First-principles data

Task: estimate the DFT-r2SCAN result for cubic Y₃ScS₆ (Ia-3, No. 206).
Answer: bulk elastic modulus 70 GPa

Task: estimate the DFT-r2SCAN result for rhombohedral Pd₃AuBi₂Sb₆ (R-3, No. 148).
Answer: volume 24 Å^3/atom

Task: estimate the DFT-r2SCAN result for the (211) surface of Ba2GaTaO6 (Fm-3m) (remark: may be polar).
Answer: surface energy 1.6 J/m^2

Task: estimate the DFT-HSE06 result for cubic Sr₃SnSe₄ (I-43m, No. 217).
Answer: calculated energy gap 2.6 eV

Task: estimate the DFT-r2SCAN result for the (100) surface of Ti4Os2O (Fd-3m).
Answer: workfunction 3.7 eV

Task: estimate the r2SCAN+rVV10 result for monoclinic Ta₃WS₈ (Cm, No. 8).
Answer: calculated energy gap 0.0 eV

Q: What does DFT-r2SCAN give for the (010) surface of eta-AuSn4 (Ccce)?
A: The surface energy is 0.4 J/m^2.

Q: What does r2SCAN+D4 give for monoclinic ZnPTeO₅F (P2₁, No. 4)?
A: The magnetic moment is 0.0 μB/atom.

Q: What does DFT-r2SCAN give for orthorhombic Ca₃La₃RuPd₅Sn₃ (Amm2, No. 38)?
A: The volume is 23 Å^3/atom.

Task: estimate the r2SCAN (on a learned potential's structures, which DFT didn't relax again where its forces were small, with any size correction from that potential's own relaxations) result for Gd2Ge2O7 (P41212) (ion: Cu, by: interstitial, directions: 1).
Answer: interstitial Cu migration barrier along the lowest-energy path 1.22 eV

Q: What does DFT-r2SCAN give for orthorhombic Tl₂Zn₃S₄ (Ibam, No. 72)?
A: The magnetic moment is 0.0 μB/atom.

Q: What does DFT-r2SCAN give for NaBaZrSbO6 (R-3)?
A: The bulk elastic modulus is 138 GPa.

Task: estimate the DFT-r2SCAN result for LiCuSc2Se4 (P21/m).
Answer: density 4.68 g/cm^3, formation energy ΔE_cp relative to the most competing phases 45 meV per atom and cohesive energy 4.47 eV per atom

Q: What does DFT-r2SCAN give for trigonal Li₉Co₈Al₁₉ (P-31m, No. 162)?
A: The volume is 13 Å^3/atom.

Q: What does DFT-r2SCAN give for a neutral vacancy on the nitrogen sublattice in monoclinic Li₇MgScHf₆N₁₂ (C2, No. 5) (in the nitrogen-rich limit)?
A: The formation enthalpy is 4.1 eV.

Task: estimate the RPBE result for the (201) face of orthorhombic Cu₂NiGe (Pmmn, No. 59) (slab: large).
Answer: ΔE_H (RPBE) -0.32 eV, ΔE_S (RPBE) -1.10 eV and ΔE_H* − ΔE_S* (RPBE) 0.79 eV

Task: estimate the DFT-r2SCAN result for the (011) surface of Al2O3 (Pna21) (remark: may be polar).
Answer: surface energy 1.6 J/m^2
When Al2O3 (phase not stated) is measured, the mean surface energy is 0.905 J/m² (polycrystal).

Q: What does DFT-PBEsol give for the (001) face of monoclinic CuZr₂N₂S₂ (P2/m, No. 10)?
A: The workfunction is 5.9 eV.

Q: What does DFT-r2SCAN give for the (011) face of orthorhombic Y₃TaO₇ (Cmcm, No. 63)?
A: The IP is 6.1 eV.

Task: estimate the r2SCAN+rVV10 result for the (101) face of tetragonal AgHgZnGaSe₄ (I-4, No. 82).
Answer: surface energy 0.5 J/m^2

Q: What does DFT-r2SCAN give for NaLiZn4Ta4F30 (P2/c)?
A: The formation enthalpy is -3.2 eV per atom.

Task: estimate the r2SCAN+D4 result for monoclinic Sc₃Ta₂S₁₀ (C2/m, No. 12).
Answer: magnetic moment 0.0 μB/atom

Task: estimate the DFT-r2SCAN result for BaCuN (C2/c).
Answer: volume 21 Å^3/atom
Experimentally, BaCuN (C2/c) has a volume of 20.67 Å³/atom (diffraction).

Q: What does DFT-r2SCAN give for KZrAsSe (R3m)?
A: The volume is 26 Å^3/atom.

Task: estimate the DFT-r2SCAN result for orthorhombic FeCo₂As₃ (Pnma, No. 62).
Answer: density 8.23 g/cm^3, formation energy ΔE_cp relative to the most competing phases 114 meV per atom, cohesive energy 3.94 eV per atom and DOS at E_F 0.35 per eV per atom

Q: What does DFT-r2SCAN give for cubic BaPt₃O₄ (Pm-3n, No. 223)?
A: The formation enthalpy is -1.1 eV per atom.

Task: estimate the an optimally tuned hybrid (PBE-based) result for tetragonal Ta₂O₅ (I4/mmm, No. 139).
Answer: tuned short-range Fock exchange fraction α 25.0 % and quadratic spread of the Wannier function used to tune the functional 1.13 Å²

Q: What does r2SCAN+rVV10 give for orthorhombic MgCd₃S₄ (Pmn2₁, No. 31)?
A: The formation enthalpy is -1.0 eV per atom.

Task: estimate the DFT-r2SCAN result for orthorhombic Mg₃CdO₄ (Cmmm, No. 65).
Answer: shear modulus of elasticity 98 GPa and E 244 GPa

Q: What does DFT-r2SCAN give for monoclinic CaLaN₃ (Cm, No. 8)?
A: The largest local moment is 0.22 Bohr magnetons, the saturation magnetization is 0.00 T and the E(lowest non-FM order) − E(FM) is -36 meV per magnetic atom.

Task: estimate the r2SCAN+rVV10 result for rhombohedral ZnIn₂TiO₆ (R3, No. 146).
Answer: bulk elastic modulus 190 GPa

Task: estimate the DFT-r2SCAN result for hexagonal SrNb₃O₆ (P6₃22, No. 182).
Answer: shear modulus of elasticity 75 GPa and E 188 GPa